DFT results

Formula & Symmetry & Case & Functional & Remark & Result & experiment \\
\hline
lutetium nickel silicide Lu2Ni3Si5 & No. 72 & -1% [010] uniaxial strain & PBE & - & longest distance from Si to its first shell of neighbours 2.531 Å; mean transverse strain 0.335 % & - \\
Ti-Ta-W-Co compound Ti2TaWCo8 & No. 160 & (0001) biaxial strain, ε = -1% & SevenNet-0 (machine-learned potential) & - & energy relative to the unstrained cell 2.385 meV/atom; mean in-plane stress, positive in tension -3.145 GPa & - \\
hafnium vanadium nitride Hf2VN3 & No. 164 & (11-20) biaxial strain, ε = +1.2% & PBEsol & - & density of states within about 0.4 eV of the Fermi level 0.496 states/eV per atom; energy relative to the unstrained cell 3.579 meV/atom; mean in-plane stress, positive in tension 4.976 GPa & - \\
Sc2GeSiO7 & No. 8 & (010) biaxial strain, ε = +1.6% & PBE & - & lattice constant a 6.668 Å; lattice constant b 8.544 Å; lattice constant c 4.940 Å; density 3.662 g/cm³; mean distance to the nearest neighbour 1.770 Å; shortest distance from Si to its first shell of neighbours 1.628 Å & - \\
zirconium tin oxide ZrSnO4 & No. 31 & - & PBE & doubtful & formation energy -2.53 eV/atom & - \\
indium gallium aluminum arsenide InGaAlAs3 & No. 8 & - & r2SCAN & - & mean electron effective mass 0.07 m_e & - \\
CuPt-type Ga2AsSb & - & - & revPBE+D3(BJ) & doubtful & density of states within about 0.2 eV of the Fermi level 0.020 states/eV per atom & - \\
KLiH2S2 & P-4m2 & at 8 GPa & GW (G0W0 from LDA) & - & calculated smallest direct gap 4.436 eV & - \\
Li2Co3SbO8 & No. 166 & - & HSE06 & - & calculated band gap 3.80 eV & - \\
SnGeTi2O8 & No. 143 & at a pressure of 3 GPa & r2SCAN & - & calculated band gap 4.26 eV & - \\
W-Nb-Mo-Co compound WNb2Mo3Co7 & No. 160 & (11-20) biaxial strain, ε = +0.75% & r2SCAN & - & calculated band gap 0.00 eV & - \\
Ta2S5 & C2/m & - & rSCAN & doubtful: it includes the strain energy of another functional's geometry & formation energy -0.85 eV/atom & - \\
magnesium cadmium sulfide MgCdS2 & No. 156 & at a pressure of 8 GPa & HSE06 & - & calculated band gap 3.55 eV & - \\
Cd3ZnTe2Se2 & No. 35 & -0.75% [010] uniaxial strain & PET-OMAD-S (machine-learned potential) & - & energy relative to the unstrained cell 0.248 meV/atom; uniaxial stress, positive in tension -0.358 GPa & - \\
B2PN & - & two-dimensional crystal, -1.5% in-plane biaxial strain & AM05 & - & energy relative to the unstrained cell 12.92 meV/atom; mean in-plane stress, positive in tension -3.934 N/m & - \\
BaMnPBi & I-4m2 & on the lattice of BaMnPSb & PBE & - & calculated band gap 0.00 eV & - \\
α-CaF2 & - & (001) biaxial strain, ε = +2% & SevenNet-0+D3(BJ) (machine-learned potential) & without LO-TO splitting & highest zone-center phonon frequency 310 cm-1 & unstrained CaF2 (fluorite, Fm-3m): highest zone-centre phonon = 323 cm⁻¹ (single crystal, 300 K, Raman spectroscopy) \\
PbTi2HfO6 & R32 & - & PBE & - & net magnetic moment 0.16 μB/atom & - \\
PtSn4-type IrSn4 & - & +1.5% biaxial strain in (001), no Poisson relaxation & r2SCAN & doubtful & energy relative to the unstrained cell 6.049 meV/atom & - \\
NiZnSn2 & P-3m1 & -3% biaxial strain in the (0001) plane & SevenNet-l3i5 (machine-learned potential) & - & lowest optical phonon at the zone centre (negative if imaginary) 108.2 cm⁻¹ & - \\
S & No. 221 & - & TPSS & - & calculated band gap 0.00 eV & S (orthorhombic, Fddd): band gap = 2.6 eV \\
rock-salt MgO & - & - & PBEsol & - & shear modulus (Hill average) 125.4 GPa; Young's modulus (Hill average) 297.5 GPa; elastic constant C11 293.4 GPa; elastic constant C12 90.40 GPa; elastic constant C44 144.4 GPa & shear modulus = 130.3 GPa (periclase, 298 K, isotropic average), Young's modulus = 310 GPa (NaCl type, polycrystal), C11 = 294 GPa (periclase, single crystal, 298 K), C12 = 95.1 GPa (rock salt, single crystal, 300 K, Brillouin light scattering with XRD), C44 = 156 GPa (cubic, single crystal, 298 K) \\
Zn2Hg2S3Se & No. 25 & -0.8% [100] uniaxial strain & HSE06@PBE & - & calculated band gap 1.20 eV & - \\
delafossite CuTaN2 & No. 166 & (10-10) biaxial strain, ε = +0.8% & PET-OMAD-S (machine-learned potential) & - & energy relative to the unstrained cell 2.179 meV/atom; mean in-plane stress, positive in tension 3.534 GPa & - \\
GeBi2Se2Te2 & No. 44 & - & PBE & doubtful: so small a gap may close between the k-points & calculated band gap 0.03 eV & - \\
barium magnesium phosphide BaMg2P2 & No. 164 & - & PBE & - & density 3.241 g/cm³; mean distance to the nearest neighbour 2.768 Å; lattice constant a 4.387 Å; lattice constant c 7.619 Å; mean distance from the P site to its 4 nearest neighbours 2.643 Å & a = 4.367 Å (powder, Guinier X-ray diffraction) \\
NaBO2 & No. 14 & - & PBEsol & - & formation energy -2.28 eV/atom & NaBO2 (R-3c): formation enthalpy = -234 kcal/mol (polycrystal, 298 K, solution calorimetry) \\
copper scandium gallium oxide Cu2ScGaO4 & No. 164 & - & PBE+U & - & volume 12.3 Å³/atom & - \\
CoNi3Ge2Si2 & Pm & +1% biaxial strain in the (001) plane & PBEsol & - & calculated band gap 0.00 eV & - \\
ZrSnSi2O8 & No. 6 & - & MACE-MPA-0 (machine-learned potential) & - & bulk modulus 215 GPa & - \\
vanadium niobium oxide VNbO4 & No. 65 & -3% [100] uniaxial strain & HSE06 & - & net magnetic moment 0.33 μB/atom & - \\
KBe2BO3F2 & No. 155 & - & PBEsol & - & density 2.397 g/cm³; mean distance to the nearest neighbour 1.598 Å; lattice constant a 4.432 Å; lattice constant c 18.80 Å; mean distance from the K site to its 6 nearest neighbours 2.757 Å & density = 2.4 g/cm³ (single crystal), a = 4.427, c = 18.744 Å \\